{"formula": "Ni₈Co₄Y", "sg": "C2/m, monoclinic", "xc": "r²SCAN", "length of lattice vector a [Å]": 9.432, "unit-cell edge length b [Å]": 8.237, "length of lattice vector c [Å]": 4.595}
{"formula": "Cu₃CsS₂", "sg": "P3̄m1, trigonal", "case": "As_S defect, 1 of 12 replaced", "xc": "r²SCAN", "length of lattice vector a [Å]": 5.276, "length of lattice vector c [Å]": 6.844, "⟨d⟩ from the doped site to its 3 NNs [Å]": 2.282, "relative variation of the volume per atom [%]": 0.727}
{"formula": "Cu4SnSb", "sg": "F-43m", "xc": "r²SCAN", "length of lattice vector a [Å]": 7.213}
{"formula": "TiS₃", "sg": "P2₁/m, monoclinic", "case": "Co_Ti defect, 25% Co doping", "xc": "r2SCAN+rVV10", "length of lattice vector a [Å]": 5.048, "unit-cell edge length b [Å]": 3.378, "length of lattice vector c [Å]": 8.846, "⟨d⟩ from the doped site to its 8 NNs [Å]": 2.524, "relative variation of the volume per atom [%]": 0.698}
{"formula": "LiIrF6", "sg": "R-3", "experimental value": "a = 5.061, c = 13.626 Å (299 K, synchrotron powder XRD)", "xc": "r²SCAN", "length of lattice vector a [Å]": 4.983, "length of lattice vector c [Å]": 13.61}
{"formula": "Cu₃AsS₄", "sg": "P4̄3m, cubic", "case": "Fe_Cu defect, 1 of 12 replaced", "xc": "r²SCAN", "length of lattice vector a [Å]": 5.280, "⟨d⟩ from the doped site to its 4 NNs [Å]": 2.260, "relative variation of the volume per atom [%]": 1.160}
{"formula": "TiCoNi2Al4", "sg": "P4/mmm", "case": "Hf substituting for Ti, 1 in 4", "xc": "r²SCAN", "length of lattice vector a [Å]": 3.960, "length of lattice vector c [Å]": 6.592, "⟨d⟩ from the doped site to its 12 NNs [Å]": 2.752, "relative variation of the volume per atom [%]": 1.466}
{"formula": "Ca3AsP2", "sg": "P-62m", "xc": "r²SCAN", "length of lattice vector a [Å]": 7.724, "length of lattice vector c [Å]": 5.781}
{"formula": "CdMgSTe", "sg": "P3m1, trigonal", "case": "Sb_Te defect (site 1 of 3), 1 of 12 replaced", "xc": "r²SCAN", "length of lattice vector a [Å]": 4.327, "length of lattice vector c [Å]": 21.37, "⟨d⟩ from the doped site to its 4 NNs [Å]": 2.758, "relative variation of the volume per atom [%]": -0.233}
{"formula": "Pd₉CoFe₂", "sg": "P4/mmm, tetragonal", "xc": "r²SCAN", "length of lattice vector a [Å]": 3.849, "length of lattice vector c [Å]": 11.62}
{"formula": "InMg₂PN₄", "sg": "Pmn2₁, orthorhombic", "xc": "r²SCAN", "length of lattice vector a [Å]": 6.429, "unit-cell edge length b [Å]": 5.653, "length of lattice vector c [Å]": 5.227, "crystal density [g/cm³]": 4.378, "average nearest-neighbor distance ⟨dNN⟩ [Å]": 1.810, "mean bond length at the P site for 4-fold coordination [Å]": 1.659}
{"formula": "AcLi₂BS₄", "sg": "I4̄2m, tetragonal", "xc": "r²SCAN", "length of lattice vector a [Å]": 6.360, "length of lattice vector c [Å]": 7.507}
{"formula": "PdIr₂W", "sg": "P6̄m2, hexagonal", "case": "Ag_Pd defect, +0.75% biaxial strain in the (0001) plane, 1/9 doping", "xc": "GGA-PBEsol", "length of lattice vector a [Å]": 2.775, "length of lattice vector c [Å]": 8.864, "⟨d⟩ from the doped site to its 12 NNs [Å]": 2.803, "relative variation of the volume per atom [%]": 0.201}
{"formula": "C14 Laves phase Tc₂Sc", "case": "Zr_Sc defect, 1 of 12 replaced", "xc": "r²SCAN", "length of lattice vector a [Å]": 5.214, "length of lattice vector c [Å]": 8.564, "⟨d⟩ from the doped site to its 16 NNs [Å]": 3.092, "relative variation of the volume per atom [%]": 0.141}
{"formula": "triclinic TaBiO₄", "case": "Ru_Bi defect (site 2 of 2), 1 of 4 replaced", "xc": "HSE", "length of lattice vector a [Å]": 5.585, "unit-cell edge length b [Å]": 7.768, "length of lattice vector c [Å]": 7.810, "⟨d⟩ from the doped site to its 7 NNs [Å]": 2.458, "relative variation of the volume per atom [%]": 1.145}
{"formula": "SrYIr4", "sg": "F-43m", "xc": "r²SCAN", "length of lattice vector a [Å]": 7.613}
{"formula": "AlAg", "sg": "R3̄m, rhombohedral", "case": "Cd_Al defect (next to 3 Ag and 9 Al), 1 of 16 replaced", "xc": "r²SCAN", "length of lattice vector a [Å]": 2.940, "length of lattice vector c [Å]": 53.48, "⟨d⟩ from the doped site to its 12 NNs [Å]": 2.894, "relative variation of the volume per atom [%]": 1.080}
{"formula": "CsYIn2Cl6", "sg": "R3", "case": "Tl substituting for In (site 2 of 2), 1 in 6", "xc": "GGA-PBEsol", "length of lattice vector a [Å]": 7.775, "length of lattice vector c [Å]": 19.81, "⟨d⟩ from the doped site to its 6 NNs [Å]": 3.141, "relative variation of the volume per atom [%]": 0.430}
{"formula": "CrCsTe₂", "sg": "R3m, rhombohedral", "xc": "r²SCAN", "length of lattice vector a [Å]": 4.196, "length of lattice vector c [Å]": 25.91}
{"formula": "SnCuAg", "sg": "F4̄3m, cubic", "case": "In_Ag defect, 1 of 8 replaced", "xc": "r²SCAN", "length of lattice vector a [Å]": 6.149, "⟨d⟩ from the doped site to its 4 NNs [Å]": 2.655, "relative variation of the volume per atom [%]": 1.171}
{"formula": "GaVMgO₄", "sg": "Imma, orthorhombic", "case": "Mn_V defect, 1 of 4 replaced", "xc": "r²SCAN", "length of lattice vector a [Å]": 5.922, "unit-cell edge length b [Å]": 5.870, "length of lattice vector c [Å]": 8.282, "⟨d⟩ from the doped site to its 6 NNs [Å]": 2.038, "relative variation of the volume per atom [%]": 0.542}
{"formula": "Mo₃Mg₂O₈", "sg": "P6₃mc, hexagonal", "case": "In_Mg defect (6-fold site), 1 of 4 replaced", "xc": "r²SCAN", "remark": "doubtful: a label or description may not fit the structure that was computed", "length of lattice vector a [Å]": 5.760, "length of lattice vector c [Å]": 10.53, "⟨d⟩ from the doped site to its 6 NNs [Å]": 2.177, "relative variation of the volume per atom [%]": 2.138}
{"formula": "In6GaBi", "sg": "P4/mmm", "case": "Sn substituting for In (next to 4 Ga and 8 In), 1 in 24", "xc": "GGA-PBEsol", "length of lattice vector a [Å]": 4.645, "length of lattice vector c [Å]": 9.505, "⟨d⟩ from the doped site to its 12 NNs [Å]": 3.247, "relative variation of the volume per atom [%]": 0.545}
{"formula": "Ga6PSb5", "sg": "P3m1", "case": "Si substituting for Sb (site 4 of 5), 1 in 15", "xc": "r²SCAN", "length of lattice vector a [Å]": 4.212, "length of lattice vector c [Å]": 21.00, "⟨d⟩ from the doped site to its 4 NNs [Å]": 2.415, "relative variation of the volume per atom [%]": -1.740}